We ran GGA-PBEsol on tetragonal F4Tl2V (space group I4/mmm) (ε_biax = +2.4% in the (001) plane) and found that its average volume per atom is 17 Å3/atom. We ran TPSS on trigonal As2Na2Sn (space group P-3m1) and found that its D(E) averaged from about 0.2 eV below to about 0.2 eV above E_F is 0.371 states/eV per atom. When trigonal CHfMoN (space group P31m) is calculated with PET-OMAD-S (machine-learned potential), the lowest zone-center optical phonon frequency (negative if imaginary) is 137.4 cm-1. When ZnHg4STe4 (space group Imm2) is calculated with r2SCANh, the calculated E_g (direct) is 0.187 eV. We ran MEAM (force field) on omega-Ti (uniaxial strain ∥ [0001]: +1.5%, transverse dimensions constant) and found that its strain energy E_s is 2.333 meV/atom and its uniaxial stress (+ tensile, − compressive) is 2.770 GPa. When NaAg3SiSe4 (space group P-43m) (on the lattice of NaAg3TiSe4) is calculated with GGA-PBEsol, the calculated E_g (direct) is 0.318 eV. When rhombohedral Br6Cu2Te (space group R-3) (under uniaxial strain of -2.4% in the [1-100] direction) is calculated with M05, the calculated band-gap energy is 3.5 eV. We ran GGA-PBEsol on Sr4In6O12Te (space group I-43m) and found that its average electron effective mass is 0.40 m0. When trigonal ordered Ga0.25Al0.75N (space group P3m1) is calculated with HSEsol, the calculated band-gap energy is 4.7 eV. When Ga0.25Al0.75N (alloy, wurtzite, P63mc) is measured, the band gap is 5.25 eV (film, 300 K, deep-UV photoluminescence). We ran MACE-MPA-0 (machine-learned potential) on tetragonal AgO4PZn (space group I-4) and found that its incompressibility is 54 GPa. When tetragonal Ag2MgS4Si (space group P-42m) is calculated with GGA-PBEsol, the lowest zone-center optical phonon frequency (negative if imaginary) is 30.09 cm-1, the mean clamped-ion dielectric constant is 6.202 and the direction-averaged n(0) is 2.490. When Ta2Nb2CN (space group P3m1) is calculated with PET-MAD-S 1.6 (machine-learned potential), the enthalpy of formation is -0.8 eV/atom.